P2Se6Sr2 in P21/c by an estimate of Ce³⁺'s light (PBEsol ΔSCF and a learned potential's force constants) → estimated Stokes shift for trivalent cerium 0.54 eV, est. emission FWHM per band (Ce³⁺ doublet, 300 K) 281 meV
barium metasilicate in R-3m by an estimate of Ce³⁺'s light (r2SCAN+U ΔSCF and a learned potential's force constants) → estimated Stokes shift for trivalent cerium 0.55 eV, est. emission FWHM per band (Ce³⁺ doublet, 300 K) 297 meV
Al3Ca3O14SbSi2 in P321 by an estimate of Ce³⁺'s light (PBEsol ΔSCF and a learned potential's force constants) → estimated Stokes shift for trivalent cerium 0.44 eV, est. emission FWHM per band (Ce³⁺ doublet, 300 K) 275 meV
Ca2F2S in P-3m1 by an estimate of Ce³⁺'s light (r2SCAN+U ΔSCF and a learned potential's force constants) → estimated Stokes shift for trivalent cerium 0.21 eV, est. emission FWHM per band (Ce³⁺ doublet, 300 K) 182 meV
La3Si2O7Cl3 in P21 by an estimate of Ce³⁺'s light (r2SCAN+U ΔSCF and a learned potential's force constants) → estimated Stokes shift for trivalent cerium 0.51 eV, est. emission FWHM per band (Ce³⁺ doublet, 300 K) 282 meV
BaF10Te2 in C2/c by an estimate of Ce³⁺'s light (PBEsol ΔSCF and a learned potential's force constants) → estimated Stokes shift for trivalent cerium 0.57 eV, est. emission FWHM per band (Ce³⁺ doublet, 300 K) 297 meV
barium silicofluoride in R-3m by an estimate of Ce³⁺'s light (r2SCAN+U ΔSCF and a learned potential's force constants) → estimated Stokes shift for trivalent cerium 0.38 eV, est. emission FWHM per band (Ce³⁺ doublet, 300 K) 239 meV
O9Sc4Sr3 in R3 by an estimate of Ce³⁺'s light (r2SCAN+U ΔSCF and a learned potential's force constants) → estimated Stokes shift for trivalent cerium 0.79 eV, est. emission FWHM per band (Ce³⁺ doublet, 300 K) 365 meV
Al2Se4Sr in Cccm by an estimate of Ce³⁺'s light (PBEsol ΔSCF and a learned potential's force constants) → estimated Stokes shift for trivalent cerium 0.16 eV, est. emission FWHM per band (Ce³⁺ doublet, 300 K) 156 meV
CFGdN2 in Cmcm by an estimate of Ce³⁺'s light (PBEsol ΔSCF and a learned potential's force constants) → estimated Stokes shift for trivalent cerium 0.74 eV, est. emission FWHM per band (Ce³⁺ doublet, 300 K) 352 meV
lanthanum zirconium oxide pyrochlore by an estimate of Ce³⁺'s light (r2SCAN+U ΔSCF and a learned potential's force constants) → estimated Stokes shift for trivalent cerium 0.14 eV, est. emission FWHM per band (Ce³⁺ doublet, 300 K) 154 meV
Br6GdKNa2 in R3 by an estimate of Ce³⁺'s light (r2SCAN+U ΔSCF and a learned potential's force constants) → estimated Stokes shift for trivalent cerium 0.11 eV, est. emission FWHM per band (Ce³⁺ doublet, 300 K) 126 meV